Simulation summary

RbNaTeCl6 (space group P312), -3.6% uniaxial strain along [1-100], other dimensions held by r2SCAN -> frequency of the lowest Γ-point optical mode (negative values denote imaginary frequencies) 14.41 cm⁻¹, direction-averaged optical dielectric constant 2.835, directionally averaged long-wavelength refractive index 1.684
Cd3SnTe4 (space group R-3m), on the lattice of Pb3SnTe4 by MACE-MPA-0 (machine-learned potential) -> frequency of the lowest Γ-point optical mode (negative values denote imaginary frequencies) -63.16 cm⁻¹
CdGa₄P₄Se (space group R3m, No. 160), +1.8% [11̄00]/[112̄0] shear strain by PBEsol -> frequency of the lowest Γ-point optical mode (negative values denote imaginary frequencies) 35.17 cm⁻¹
YZrBi (space group I4/mmm, No. 139) by r2SCAN -> frequency of the lowest Γ-point optical mode (negative values denote imaginary frequencies) 64.15 cm⁻¹
KLa₂NbO₆ (space group C2/m, No. 12), (001) plane strained biaxially by +2%, remaining dimensions unchanged by HSE06 -> frequency of the lowest Γ-point optical mode (negative values denote imaginary frequencies) 79.04 cm⁻¹
LaHfCu₂ (space group P4/mmm, No. 123), lattice parameters set to LaHfRh₂ values by r2SCAN -> frequency of the lowest Γ-point optical mode (negative values denote imaginary frequencies) 64.77 cm⁻¹
Li₂TiI₆ (space group R3̄, No. 148) by LDA -> frequency of the lowest Γ-point optical mode (negative values denote imaginary frequencies) 51.99 cm⁻¹
ordered Sn₀.₈₇₅Si₀.₁₂₅ (space group R3m, No. 160), (112̄0) plane strained biaxially by +1.5%, remaining dimensions unchanged by r2SCAN -> frequency of the lowest Γ-point optical mode (negative values denote imaginary frequencies) 32.09 cm⁻¹
TiRhZn (space group C2/c) by PBEsol -> frequency of the lowest Γ-point optical mode (negative values denote imaginary frequencies) 103.0 cm⁻¹
ordered AgIn₀.₅Ga₀.₅O₂ (space group Pnnm, No. 58) by PBEsol -> frequency of the lowest Γ-point optical mode (negative values denote imaginary frequencies) 31.01 cm⁻¹
TiTaNbIr (space group F-43m), -1.5% biaxial strain in the (001) plane by PBEsol -> frequency of the lowest Γ-point optical mode (negative values denote imaginary frequencies) 159.7 cm⁻¹
Sr₃NF₃ (space group Pm3̄m, No. 221) by LDA -> frequency of the lowest Γ-point optical mode (negative values denote imaginary frequencies) 80.88 cm⁻¹, birefringence Δn (ne − no) 0.000
gamma′-trinickel aluminide, +1% [001] uniaxial strain by PET-OMat-S (machine-learned potential) -> frequency of the lowest Γ-point optical mode (negative values denote imaginary frequencies) 203.5 cm⁻¹
InGaAlBAs4 (space group I-4) by PBEsol -> frequency of the lowest Γ-point optical mode (negative values denote imaginary frequencies) 80.65 cm⁻¹
VFe₃ (space group Pm3̄m, No. 221) by CHGNet 0.3.0 (machine-learned potential) -> frequency of the lowest Γ-point optical mode (negative values denote imaginary frequencies) 148.8 cm⁻¹
K₂CaZrS₄ (space group P2/m, No. 10) by LDA -> frequency of the lowest Γ-point optical mode (negative values denote imaginary frequencies) 85.89 cm⁻¹
Sr₂Zn₂Al (space group Immm, No. 71) by MACE-MPA-0 (machine-learned potential) -> frequency of the lowest Γ-point optical mode (negative values denote imaginary frequencies) 68.98 cm⁻¹
CuScS₂ (space group I4̄2d, No. 122), +3.38% [001]/[110] shear strain by PBEsol -> frequency of the lowest Γ-point optical mode (negative values denote imaginary frequencies) 57.39 cm⁻¹, direction-averaged optical dielectric constant 8.701, directionally averaged long-wavelength refractive index 2.950
Hf₂TaC₃ (space group I4/mmm, No. 139) by PET-OMAD-S (machine-learned potential) -> frequency of the lowest Γ-point optical mode (negative values denote imaginary frequencies) 128.2 cm⁻¹
HfSn₂S₄Se₂ (space group Cm, No. 8) by r2SCAN+D3(BJ) -> frequency of the lowest Γ-point optical mode (negative values denote imaginary frequencies) 43.81 cm⁻¹
SrOsIrSe₆ (space group P312, No. 149) by r2SCAN (remark: doubtful: it relaxed to a cell whose proportions differ from the given one's by over 8%) -> frequency of the lowest Γ-point optical mode (negative values denote imaginary frequencies) -26.13 cm⁻¹
BaVNiAs2 (space group I-4m2), on the lattice of BaVNiP2 by SevenNet-0 (machine-learned potential) -> frequency of the lowest Γ-point optical mode (negative values denote imaginary frequencies) 89.28 cm⁻¹
Ga₃B₄P₇ (space group I4̄m2, No. 119), (100) plane strained biaxially by -3%, remaining dimensions unchanged by PBEsol -> frequency of the lowest Γ-point optical mode (negative values denote imaginary frequencies) 78.34 cm⁻¹
RhPt₅ (space group C2/m, No. 12), +3.6% [100] uniaxial strain, lateral dimensions fixed by PBEsol -> frequency of the lowest Γ-point optical mode (negative values denote imaginary frequencies) 79.45 cm⁻¹
Zr₃InC (space group Pm3̄m, No. 221) by PBEsol -> frequency of the lowest Γ-point optical mode (negative values denote imaginary frequencies) 132.0 cm⁻¹
antifluorite lithium oxide, +4.5% [001] uniaxial strain, lateral dimensions fixed by PBEsol -> frequency of the lowest Γ-point optical mode (negative values denote imaginary frequencies) 405.6 cm⁻¹, direction-averaged optical dielectric constant 2.961, directionally averaged long-wavelength refractive index 1.721, birefringence Δn (ne − no) -0.005; vs measured: unstrained Li2O (Fm-3m): electronic permittivity = 2.68 (infrared reflectivity), refractive index = 1.644 (at 589 nm, handbook value)
Ti₃Cu (space group Pm3̄n, No. 223) by EAM (force field) -> frequency of the lowest Γ-point optical mode (negative values denote imaginary frequencies) 67.92 cm⁻¹
Ba2ScNaO4 (space group P4/mmm) by MACE-MPA-0 (machine-learned potential) -> frequency of the lowest Γ-point optical mode (negative values denote imaginary frequencies) 63.07 cm⁻¹
ordered Mo₀.₅W₀.₅Se₁.₇₅S₀.₂₅ (space group Cm, No. 8), -1.5% [001] uniaxial strain by r2SCAN+D3(BJ) -> frequency of the lowest Γ-point optical mode (negative values denote imaginary frequencies) 24.57 cm⁻¹
HfSeH₂ (space group Pmn2₁, No. 31), -2% [100] uniaxial strain by PBEsol -> frequency of the lowest Γ-point optical mode (negative values denote imaginary frequencies) 109.3 cm⁻¹
LaYInCd (space group F-43m) by rev-vdW-DF2 -> frequency of the lowest Γ-point optical mode (negative values denote imaginary frequencies) 84.99 cm⁻¹
SrCu₃Ga (space group I4mm, No. 107) by r2SCAN -> frequency of the lowest Γ-point optical mode (negative values denote imaginary frequencies) 38.26 cm⁻¹